Q: What does EAM (force field) give for L12 CoNi3?
A: The volume is 11.0 Å3/atom.

Task: estimate the r²SCAN result for LaPb2TaO6 (C2/m).
Answer: volume 15.6 Å3/atom

Task: estimate the rev-vdW-DF2 result for Ge8SSe3Te4 (Pm) (uniaxial [010] strain of +1.6%).
Answer: volume 25.9 Å3/atom

Q: What does GGA-PBE give for Fe2Co3Ni (Cm) (+2.25% biaxial strain in the (100) plane)?
A: The volume is 11.6 Å3/atom.

Task: estimate the DFT-LDA result for ZrMoRu2N2 (P4mm) (at 6 GPa).
Answer: volume 12.0 Å3/atom

Task: estimate the GGA-PBE result for In5GaSb6 (C2/m).
Answer: volume 28.3 Å3/atom

Q: What does MACE-MPA-0 (machine-learned potential) give for ZrWC2 (Pmm2) (uniaxial [001] strain of -2%)?
A: The volume is 11.5 Å3/atom.

Q: What does SevenNet-l3i5 (machine-learned potential) give for NiAgCu4 (Pm)?
A: The volume is 12.8 Å3/atom.

Q: What does GGA-PBEsol give for CdP4 (P21/c)?
A: The volume is 20.1 Å3/atom.
As measured, it has a volume of 20.67 Å³/atom (diffraction).

Task: estimate the WC result for RuMnCoSi (F-43m).
Answer: volume 11.8 Å3/atom

Task: estimate the PET-MAD-S 1.6 (machine-learned potential) result for W3Mo3B2P2 (Amm2) (biaxially strained by -1% in the (001) plane).
Answer: volume 12.6 Å3/atom

Task: estimate the GGA-PBEsol result for cubic SrF2.
Answer: volume 16.0 Å3/atom
In the lab, it shows a volume of 15.54 Å³/atom (diffraction).

Task: estimate the GGA-PBEsol result for Ga5AlP6 (P3m1).
Answer: volume 20.2 Å3/atom

Task: estimate the MACE-MPA-0 (machine-learned potential) result for Pb2Hg2Se3Te (Pm).
Answer: volume 33.4 Å3/atom

Q: What does TPSS give for PbIn2ZrO6 (R32)?
A: The volume is 13.7 Å3/atom.

Q: What does GGA-PBEsol give for TiWAl (P-6m2)?
A: The volume is 15.5 Å3/atom.

Q: What does rigid-ion Morse (force field) give for Mg2ZnO3 (P-3m1) (biaxially strained by -1% in the (0001) plane)?
A: The volume is 9.2 Å3/atom.

Q: What does SevenNet-l3i5 (machine-learned potential) give for Nb2O5 (Cmmm)?
A: The volume is 14.4 Å3/atom.
In the lab, Nb2O5 (C2/c) shows a volume of 11.91 Å³/atom (diffraction).

Q: What does rev-vdW-DF2 give for NbWS4 (Cm)?
A: The volume is 18.4 Å3/atom.

Q: What does SevenNet-l3i5 (machine-learned potential) give for AuFeMn2O6 (R3)?
A: The volume is 11.1 Å3/atom.

Q: What does MACE-MPA-0 (machine-learned potential) give for In2O (Pn-3m)?
A: The volume is 22.2 Å3/atom.

Task: estimate the SevenNet-l3i5 (machine-learned potential) result for Ta3Ru2 (P4/mmm) (at 4.5 GPa).
Answer: volume 16.2 Å3/atom

Task: estimate the PET-MAD-S 1.6+D3(BJ) (machine-learned potential) result for W2Mo2S3Te5 (Pm) (uniaxial [100] strain of -0.75%).
Answer: volume 22.9 Å3/atom

Task: estimate the DFT-LDA result for h-BN (P63/mmc) (-1.5% uniaxial strain along [0001]).
Answer: volume 8.4 Å3/atom
When unstrained BN (P63/mmc) is measured, the volume is 9.04 Å³/atom (diffraction).

Task: estimate the GGA-PBE result for Ti4Pt3NiSi8 (Pm) (uniaxial [001] strain of -2%).
Answer: volume 15.3 Å3/atom

Q: What does SevenNet-l3i5 (machine-learned potential) give for La3LuO6 (Pm)?
A: The volume is 16.2 Å3/atom.

Task: estimate the LAK result for Ti3Ag (Pm-3n).
Answer: volume 17.6 Å3/atom
In experiments on Ti3Ag (P4/mmm), the volume is 17.31 Å³/atom (diffraction).

Q: What does rev-vdW-DF2 give for Mo3SnTe8 (P-6m2)?
A: The volume is 26.4 Å3/atom.

Q: What does r²SCAN give for Y3ScO6 (Cmc21)?
A: The volume is 13.5 Å3/atom.

Q: What does GGA-PBEsol give for Sn3Ge5 (Pm) (external pressure of 2 GPa)?
A: The volume is 26.2 Å3/atom.

Q: What does GGA-PBEsol give for MoCr3 (Cmmm)?
A: The volume is 12.3 Å3/atom.

Q: What does GGA-PBEsol give for cubic BaTiO3?
A: The volume is 12.6 Å3/atom.
Experiment gives it a volume of 12.87 Å³/atom (diffraction).